DFT results

Formula, Symmetry, Case, Functional, Remark, Result, observed
Ba2CoIn, R3m, -, r²SCAN, -, theoretical density 4.632 g/cm³; average nearest-neighbor distance ⟨d_NN⟩ 3.035 angstrom; lattice parameter a 4.556 angstrom; unit-cell edge length c 26.83 angstrom; mean distance d_avg of the 3 nearest atoms from the In site 2.630 angstrom, -
MgCdS2, R-3m, -, LDA, without LO-TO splitting, maximum zone-center phonon frequency (no LO-TO splitting) 397 cm⁻¹, -
cuprous nitride, P6322, lattice fixed to that of Ni3N, r²SCAN, -, theoretical bandgap 0.0 eV, "unstrained Cu3N (anti-ReO3, Pm-3m): optical gap 1.92 eV (UV-vis absorption)"
AuInSTe, Cc, -, MACE-MPA-0 (machine-learned potential), -, Hill shear modulus 7.72 GPa; polycrystalline Young's modulus (Hill) 19.14 GPa; ν (Hill average) 0.240; longitudinal wave velocity of the polycrystalline aggregate 1.905 km s⁻¹; transverse elastic wave velocity in the polycrystal 1.114 km s⁻¹; Debye temperature from elastic constants 116.5 K, -
Mg2HgZn3O6, P3m1, -, r2SCAN+rVV10, -, ΔE_f -1.8 eV atom⁻¹, -
Ni6In2N, Fm-3m, -, r²SCAN, -, average volume per atom 12 Å³/atom, -
LiPbBi, P4/nmm, -, PET-OMAD-S+D3(BJ) (machine-learned potential), without LO-TO splitting, maximum zone-center phonon frequency (no LO-TO splitting) 299 cm⁻¹, -
Mg3HfZr5N3, Cm, -, GGA-PBEsol, -, ΔE_f -1.0 eV atom⁻¹, -
CaLa2SnN, P4/mmm, -, GGA-PBEsol, without LO-TO splitting, maximum zone-center phonon frequency (no LO-TO splitting) 300 cm⁻¹, -
Sr2TeBr2, R-3m, "under uniaxial strain of +2.25% in the [0001] direction, other dimensions fixed", rVV10, -, theoretical min. direct gap 2.698 eV, -
Na3AuO, Pm-3m, -, LDA, -, average electron effective mass 0.23 mₑ, -
Zn4InGaO7, P63/mmc, +2% uniaxial deformation along [1-100], r2SCAN+D3(BJ)-ATM, -, average ε_∞ 4.166; directionally averaged long-wavelength refractive index 2.041, -
L12 TaCo3, Pm-3m, -, optB88-vdW, -, DOS within ~0.4 eV of E_F 1.021 states/eV per atom, -
Cu2AlBiO6, R3, -, r²SCAN, -, DOS within ~0.2 eV of E_F 0.553 states/eV per atom; spin polarization ratio near the Fermi energy -97.41 %; maximum local spin moment 0.714 μ_B, -
ZrIr2In, P4/mmm, -, LDA, -, ΔE_f -0.6 eV atom⁻¹, -
LaCoAl6, P4/mmm, -, PET-OMAD-S (machine-learned potential), without LO-TO splitting, maximum zone-center phonon frequency (no LO-TO splitting) 404 cm⁻¹, -
RbIrSe2, P-3m1, -, DSH, -, theoretical min. direct gap 2.484 eV, -
Al5As4Sb, R3m, -, r²SCAN, without LO-TO splitting, maximum zone-center phonon frequency (no LO-TO splitting) 387 cm⁻¹, -
wurtzite magnesium selenide, P63mc, (10-10) in-plane biaxial strain of -4.5%, PBEsol+D3(BJ)+SOC, -, strain energy 17.97 meV per atom; mean in-plane stress (negative in compression) -2.412 GPa, -
Pd2In3, P-3m1, +2% uniaxial strain along [11-20], revTPSS, -, theoretical bandgap 0.0 eV, -
CsRb3Fe2O4, Amm2, -, BEEF-vdW, -, total magnetic moment per atom 0.8 μ_B/atom, -
ZrTiS4, P2/m, -, SCAN+rVV10, -, average volume per atom 21 Å³/atom, -
SrAl2O4, C2, +0.75% biaxial strain in the (010) plane, DD-r2SCANH, -, theoretical bandgap 7.9 eV, unstrained SrAl2O4 (P21): band gap 6.5 eV
ZrIrCuZn, I-4m2, -, BEEF-vdW, -, ΔE_f -0.4 eV atom⁻¹, -
Na2CdSnS3Se, Cm, -, HSE, -, theoretical density 3.375 g/cm³; average nearest-neighbor distance ⟨d_NN⟩ 2.523 angstrom; lattice parameter a 8.245 angstrom; lattice constant b 8.139 angstrom; unit-cell edge length c 7.774 angstrom; β (conventional cell) 121.5 °, -
InY2AlN4, I-4, -, revTPSS, -, average electron effective mass 0.34 mₑ, -
V3Mo3Si2, R32, -, GGA-PBEsol, -, DOS within ~0.2 eV of E_F 0.411 states/eV per atom, -
MgRuGa, Pmmm, +0.8% biaxial strain in the (100) plane, MACE-MPA-0 (machine-learned potential), -, strain energy 0.872 meV per atom; mean in-plane stress (negative in compression) 0.935 GPa, -
ScTlSnBr6, P312, -1.5% uniaxial deformation along [1-100], GGA-PBEsol, -, average ε_∞ 4.693; directionally averaged long-wavelength refractive index 2.166, -
B20 RuGe, P213, -2% uniaxial strain along [001], PET-OMat-S (machine-learned potential), -, minimum optical phonon frequency ω_min at the Γ point (imaginary modes negative) 100.4 cm⁻¹, -
SrCaI4, P2/m, (100) in-plane biaxial strain of +2%, HSE06+BSE, -, RI at 589 nm (incl. excitons) 2.110, -
FeNiAl2, P4/mmm, lattice fixed to that of FePdAl2, TPSS, -, DOS within ~0.2 eV of E_F 0.538 states/eV per atom; average Fermi velocity 3.086 10⁵ m/s, -